Simulation summary

Compound & Symmetry & System & lab value & Theory & Compression modulus [GPa] \\
\hline
TiCu & Pnma, orthorhombic & - & - & PBEsol & 134 \\
ordered Hf$_{0.75}$Zr$_{0.25}$N & Pm$\bar{3}$m, cubic & - & - & PBEsol & 288 \\
TiCu$_2$In & Fm$\bar{3}$m, cubic & keeping the TiCu$_2$Al lattice & - & LDA & 232 \\
AuCu3-type YIn$_3$ & Pm$\bar{3}$m, cubic & keeping the YSn$_3$ lattice & - & PET-MAD-S 1.6 (machine-learned potential) & 44 \\
wurtzite ZnS & P63mc & at 5 GPa & ZnS (P63mc) at ambient pressure: bulk modulus 76 GPa (single crystal) & PET-OMAD-S (machine-learned potential) & 98 \\
δ-TiN & - & - & bulk modulus 318 GPa (rock-salt) & PBEsol & 300 \\
WIr$_2$Cu & P4/mmm, tetragonal & - & - & PET-MAD-S 1.6 (machine-learned potential) & 242 \\
half-Heusler MgNiSb & F$\bar{4}$3m, cubic & - & - & PBEsol & 93 \\